At the CHGNet 0.3.0+D3(BJ) (machine-learned potential) level, an atomically thin sheet of CdI2-type HfSe2 (3 layers thick) shows a cleaving energy of 0.5 J/m^2.

At the Stillinger-Weber (force field) level, the (11-20) surface of Cd2SSe (space group P3m1) (8.6 Å film) shows a surface formation energy of 0.8 J/m^2.

At the PBE level, a (10-10)-oriented surface of hexagonal close-packed La (15.9 Å thick film) (remark: doubtful: it includes the strain energy of another functional's geometry) shows a surface formation energy of 0.7 J/m^2.

At the SevenNet-0+D3(BJ) (machine-learned potential) level, an atomically thin sheet of rhombohedral WS2 (1-layer-thick film) shows a cleaving energy of 0.5 J/m^2.

According to r2SCAN+D3(BJ), a V_Te^0 center (next to 3 Sn) in TiSnS2Te2 (space group P3m1, No. 156) (simulation box of 24 atoms) has an average outward displacement of the defect's nearest neighbors of -0.065 angstrom and a max. displacement of host atoms of 0.173 angstrom.

According to PBEsol, SiO2 (space group P212121, No. 19) has a computed largest gap near EF of 5.553 eV and a computed occupied-unoccupied gap of 5.553 eV. Experiment gives SiO2 (phase not stated) a band gap of 9.0 eV (300 K).

According to LDA, a B_C center (site 2 of 2) in 4H-SiC (substituted fraction x = 1/16) has a computed largest gap near EF of 1.486 eV and a computed occupied-unoccupied gap of 0.000 eV. In the lab, undoped SiC (4H, P63mc) shows a band gap of 3.26 eV (300 K).

According to PBE, a (1 0 0)-oriented surface of Si2CGe (space group Pmn21, No. 31) (10.0 Å thick film) has a ⟨dNN⟩ of 2.006 angstrom, a film thickness t from the outermost nuclear positions of 9.872 angstrom and a min. internuclear distance of 1.790 angstrom.

At the PBEsol+D3 level, a (11-20)-oriented surface of Ga2AlPAs2 (space group P3m1, No. 156) (5.9 Å thick film) shows an ionization potential (IP) of 5.2 eV.

According to MACE-MPA-0+D3(BJ) (machine-learned potential), the (11-20) surface of In2NP (space group P3m1) (5.8 Å film) has a surface formation energy of 0.8 J/m^2.

At the PBEsol level, a (0 0 1)-oriented surface of Ti2Ag (space group I4/mmm, No. 139) (12.1 Å thick film) shows an electronic density of states near the Fermi level (within about 0.2 eV) of 1.709 states/eV per atom.

According to PBE0@PBE, the (010) surface of GaAl2AsSb2 (space group Imm2) (19.1 Å film) has an electron affinity (EA) of 3.7 eV.

According to PBE, the (110) surface of PdNiGeSi (space group Pmm2) (9.4 Å film) has a surface formation energy of 0.6 J/m^2.

At the PET-OMat-S (machine-learned potential) level, a (0 0 1)-oriented surface of MnFe2Co2 (space group C2/m, No. 12) (13.3 Å thick film) shows a surface formation energy of 2.7 J/m^2.

According to PBEsol, the (111) surface of Mg2Pb (space group Fm-3m) (4.0 Å film) has an electron affinity (EA) of 3.5 eV.

At the LDA level, a Pb_Ti^0 center (site 1 of 2) in CaPbTi2O6 (space group P4mm, No. 99) (vs. pure elements, 40 atoms/cell) shows an energy of formation of 8.6 eV.

According to r2SCAN, Zr2Ti3N5 (space group R-3m) has an a-axis length of 3.099 angstrom and a c of 37.95 angstrom.

At the optB88-vdW level, a Bi_Ge center (next to 4 Ge) in ordered Sn0.5Ge0.5 (space group P3m1, No. 156) (substituted fraction x = 1/12) shows a ΔE_sub of 0.3 eV.

According to PBE+D3, a (1 1 0)-oriented surface of zinc-blende GaP (3.8 Å thick film) has an ionization potential (IP) of 5.7 eV. Experiment gives it an ionisation energy of 6.01 eV ((110) face).

According to LDA, a V_Ge^0 center (site 1 of 5) in Si6Ge5Sn (space group P3m1, No. 156) (simulation box of 36 atoms) (remark: doubtful: the moment doesn't fit the electron count, so bands are partly filled on this k-mesh) has a net spin magnetization integrated over the cell of 0.665 μ_B and a highest spin moment of any atom of 0.047 μ_B.

According to r2SCAN, ZrTi3NbN5 (space group I4mm) has an electronic density of states near the Fermi level (within about 0.4 eV) of 0.401 states/eV per atom.

At the PET-MAD-S 1.6 (machine-learned potential) level, NaAgLi2H8N4 (space group C2) shows a formation enthalpy of -0.3 eV/atom.

At the PBEsol level, a V_Ge^0 center in ordered Si0.875Ge0.125 (space group Cm, No. 8) (32-atom cell, Ge-rich growth conditions) (remark: doubtful: the cell, or its vacuum, may be too small for this result) shows an energy of formation of 2.7 eV.

At the PBEsol level, a (010)-cut slab of InSn (t_film ≈ 10 Å, surface ∥ parent {110}_cubic) shows a vacuum work function of 4.0 eV.

According to HSE06, Al3NSb2 (space group P3m1, No. 156) has a computed VBM–CBM gap of 0.0 eV.

At the LDA level, a Pt_Fe center (next to 8 Fe) in Fe9Co7 (space group Pm-3m, No. 221) (substituted fraction x = 1/18) shows an electronic density of states near the Fermi level (within about 0.4 eV) of 0.949 states/eV per atom, a spin polarization near EF of -52.12 %, a net spin magnetization integrated over the cell of 68.5 μ_B and a highest spin moment of any atom of 2.579 μ_B.

According to PBE, an atomically thin sheet of Ti2Sn2S4Te3Se has a ⟨dNN⟩ of 2.563 angstrom, a thickness between the outermost atoms of 3.328 angstrom, an a-axis length of 7.259 angstrom, a b-axis lattice constant of 13.55 angstrom, a Se–neighbour distance averaged over the 3 closest atoms of 2.683 angstrom and a Te–neighbour distance averaged over the 3 closest atoms of 2.990 angstrom.

At the PBE level, a V_O^0 center in anatase-type ZrO2 (simulation box of 30 atoms) shows an average outward displacement of the defect's nearest neighbors of 0.004 angstrom and a max. displacement of host atoms of 0.056 angstrom.

At the LDA level, CdHgZn2P2BrCl (space group Cm) shows a computed VBM–CBM gap of 1.2 eV.

At the PBE level, a (11-20)-oriented surface of Au2Ge2Te5 (space group P-3m1, No. 164) (8.4 Å thick film) shows an electronic density of states near the Fermi level (within about 0.2 eV) of 0.429 states/eV per atom.

At the PBEsol level, a C_P center in GaAlPSb (space group R3m, No. 160) (substituted fraction x = 1/7) shows an a-axis length of 4.009 angstrom, a c of 20.24 angstrom, an average of the 4 shortest interatomic distances from the doping site of 2.044 angstrom and a lattice volume change on a per-atom basis of -4.090 %.

According to MACE-MPA-0 (machine-learned potential), ordered Ta0.5Nb0.5N (space group P-3m1, No. 164) has an arithmetic mean of the Voigt and Reuss shear moduli of 166.1 GPa, an E_VRH of 436.8 GPa, an elastic constant C11 of 626.9 GPa, an elastic constant C12 of 286.5 GPa, an elastic constant C13 of 257.5 GPa and an elastic constant C33 of 690.8 GPa.